Calculated properties

At the r²SCAN level, cubic MgHfPtZn (F4̄3m, cubic) (-0.75% biaxial strain in the (001) plane) shows a D_calc of 11.44 g/cm^3, a mean nearest-neighbour (NN) spacing of 2.795 Å, a smallest first-neighbour distance of hafnium of 2.795 Å, a longest Hf bond length in the first coordination shell of 2.795 Å and a strain along the (001) plane normal of 1.147 %. At the r²SCAN level, Cs3KAu2AsP (Pm) shows a D_calc of 5.618 g/cm^3, a mean nearest-neighbour (NN) spacing of 3.017 Å, an a-axis lattice constant of 6.472 Å, a unit-cell parameter b of 6.631 Å, a unit-cell edge length c of 6.846 Å and a conventional unit cell angle β of 109.4 deg. According to r²SCAN, hexagonal V₅MoN₆ (P6̄2m, hexagonal) has a D_calc of 6.874 g/cm^3, a mean nearest-neighbour (NN) spacing of 2.065 Å, an a-axis lattice constant of 4.773 Å, a unit-cell edge length c of 5.321 Å and a mean distance between the vanadium site and the 6 closest atoms of 2.069 Å. At the r²SCAN level, monoclinic K₂TeBr₃Cl₃ (Cm, monoclinic) shows a D_calc of 3.158 g/cm^3, a mean nearest-neighbour (NN) spacing of 2.754 Å, a unit-cell parameter b of 10.69 Å, a unit-cell edge length c of 7.368 Å, a conventional unit cell angle β of 134.6 deg and a mean distance between the potassium site and the 12 closest atoms of 3.736 Å. According to r²SCAN, triclinic Sr₂Al₂Si₂P₃N₃ (P1, triclinic) has a D_calc of 3.438 g/cm^3, a mean nearest-neighbour (NN) spacing of 2.078 Å, an a-axis lattice constant of 5.608 Å, a unit-cell parameter b of 6.249 Å, a unit-cell edge length c of 6.359 Å and an average distance from N to its 2 nearest neighbors of 1.820 Å. At the r²SCAN level, rhombohedral Ti₇VC₄ (R3m, rhombohedral) shows a D_calc of 4.606 g/cm^3, a mean nearest-neighbour (NN) spacing of 2.061 Å, an a-axis lattice constant of 6.039 Å, a unit-cell edge length c of 14.86 Å and a mean distance between the vanadium site and the 3 closest atoms of 2.000 Å. Experiment gives Zr3Cu4Si2 (P-62m) a = 6.372, c = 3.98 Å (diffraction). According to r²SCAN, Zr3Cu4Si2 (P-62m) has a D_calc of 7.003 g/cm^3, a mean nearest-neighbour (NN) spacing of 2.500 Å, an a-axis lattice constant of 6.331 Å, a unit-cell edge length c of 3.989 Å and a mean distance between the silicon site and the 9 closest atoms of 2.654 Å. At the r²SCAN level, Sr2CdPbTe4 (P2/m) shows a D_calc of 6.002 g/cm^3, a mean nearest-neighbour (NN) spacing of 3.206 Å, an a-axis lattice constant of 7.991 Å, a unit-cell parameter b of 4.610 Å, a unit-cell edge length c of 8.017 Å and a conventional unit cell angle β of 109.7 deg. According to r²SCAN+rVV10, hexagonal SnWS₂Te₂ (P6̄m2, hexagonal) has a D_calc of 7.172 g/cm^3, a mean nearest-neighbour (NN) spacing of 2.670 Å, an a-axis lattice constant of 3.562 Å, a unit-cell edge length c of 13.10 Å and a mean distance between the tin site and the 6 closest atoms of 2.611 Å. At the r²SCAN level, MgHf2In (C2/m) shows a D_calc of 9.701 g/cm^3 and an average distance from Hf to its 12 nearest neighbors of 3.108 Å. According to GGA-PBEsol, Sb4Te4Se3S (P1) has a D_calc of 6.066 g/cm^3, a mean nearest-neighbour (NN) spacing of 2.647 Å, an a-axis lattice constant of 7.285 Å, a unit-cell parameter b of 7.588 Å, a unit-cell edge length c of 7.819 Å and an average distance from Se to its 3 nearest neighbors of 2.794 Å. According to r²SCAN, trigonal CaOsRuO₆ (P312, trigonal) (remark: doubtful) has a D_calc of 6.182 g/cm^3, a mean nearest-neighbour (NN) spacing of 1.991 Å, an a-axis lattice constant of 5.208 Å, a unit-cell edge length c of 4.888 Å and a mean distance between the calcium site and the 6 closest atoms of 2.387 Å. According to r²SCAN, tetragonal ordered In₀.₂₅Ga₀.₅Al₀.₂₅As (I4̄, tetragonal) has a D_calc of 5.005 g/cm^3, a mean nearest-neighbour (NN) spacing of 2.478 Å, an a-axis lattice constant of 5.783 Å, a unit-cell edge length c of 11.53 Å and a mean distance between the arsenic site and the 4 closest atoms of 2.503 Å. When CaO (lime, cubic, Fm-3m) is measured, the density is 3.32 g/cm³. According to r²SCAN, tetragonal CaO (P4₂/mnm, tetragonal) has a D_calc of 2.542 g/cm^3, a mean nearest-neighbour (NN) spacing of 2.241 Å, an a-axis lattice constant of 6.201 Å, a unit-cell edge length c of 3.811 Å and a mean distance between the calcium site and the 4 closest atoms of 2.254 Å. Experiment gives K3Bi (P63/mmc) a density of 2.98 g/cm³ (hexagonal, calculated (X-ray) density) and a = 6.19 Å (Na3As type). At the GGA-PBEsol level, hexagonal K₃Bi (P6₃/mmc, hexagonal) shows a D_calc of 3.070 g/cm^3, a mean nearest-neighbour (NN) spacing of 3.569 Å, an a-axis lattice constant of 6.122 Å, a unit-cell edge length c of 10.88 Å and a mean distance between the bismuth site and the 11 closest atoms of 3.791 Å. At the HSE level, monoclinic InCdBiBr₂Cl₄ (C2, monoclinic) shows a D_calc of 3.955 g/cm^3, a mean nearest-neighbour (NN) spacing of 2.760 Å, an a-axis lattice constant of 7.138 Å, a unit-cell parameter b of 12.20 Å, a unit-cell edge length c of 7.121 Å and a conventional unit cell angle β of 92.19 deg. According to r²SCAN, cubic V₆WSn (Pm3̄, cubic) has a D_calc of 8.694 g/cm^3, a mean nearest-neighbour (NN) spacing of 2.426 Å, an a-axis lattice constant of 4.879 Å and a mean distance between the tin site and the 12 closest atoms of 2.754 Å. At the r²SCAN level, orthorhombic ordered Rh₃As₁.₅P₀.₅ (Fmm2, orthorhombic) shows a D_calc of 9.649 g/cm^3, a mean nearest-neighbour (NN) spacing of 2.362 Å, an a-axis lattice constant of 6.756 Å, a unit-cell parameter b of 6.996 Å, a unit-cell edge length c of 12.72 Å and an average distance from P to its 7 nearest neighbors of 2.405 Å. According to r²SCAN, MgCdPb2P4 (I-4) has a D_calc of 5.236 g/cm^3, a mean nearest-neighbour (NN) spacing of 2.568 Å, an a-axis lattice constant of 5.992 Å, a unit-cell edge length c of 11.93 Å and a mean distance between the lead site and the 4 closest atoms of 2.619 Å. According to r²SCAN, tetragonal IrRu₂ (I4/mmm, tetragonal) has a D_calc of 15.87 g/cm^3, a mean nearest-neighbour (NN) spacing of 2.666 Å, an a-axis lattice constant of 2.689 Å, a unit-cell edge length c of 11.42 Å and a mean distance between the ruthenium site and the 12 closest atoms of 2.684 Å. According to r²SCAN, tetragonal Hf₇Ir (I4/mmm, tetragonal) has a D_calc of 14.55 g/cm^3, a mean nearest-neighbour (NN) spacing of 2.925 Å, an a-axis lattice constant of 4.849 Å, a unit-cell edge length c of 13.99 Å and a mean distance between the hafnium site and the 8 closest atoms of 3.007 Å. According to r²SCAN, tetragonal Nb₃TiCN₃ (P4mm, tetragonal) has a D_calc of 7.459 g/cm^3, a mean nearest-neighbour (NN) spacing of 2.162 Å, an a-axis lattice constant of 3.105 Å, a unit-cell edge length c of 8.791 Å and a mean distance between the niobium site and the 6 closest atoms of 2.202 Å. At the r²SCAN level, trigonal ordered Mg₀.₂₅Cd₀.₇₅Se₀.₇₅Te₀.₂₅ (P3m1, trigonal) shows a D_calc of 5.066 g/cm^3, a mean nearest-neighbour (NN) spacing of 2.651 Å, an a-axis lattice constant of 4.386 Å, a unit-cell edge length c of 14.28 Å and a mean distance between the cadmium site and the 4 closest atoms of 2.709 Å. As measured, CdSe (P63mc) has a density of 5.66 g/cm³ (cadmoselite, wurtzite type, X-ray density) and a = 4.299, c = 7.01 Å (hexagonal). According to r²SCAN, wurtzite CdSe (P6₃mc, hexagonal) has a D_calc of 5.504 g/cm^3, a mean nearest-neighbour (NN) spacing of 2.655 Å, an a-axis lattice constant of 4.340 Å, a unit-cell edge length c of 7.079 Å and an average distance from Se to its 4 nearest neighbors of 2.657 Å.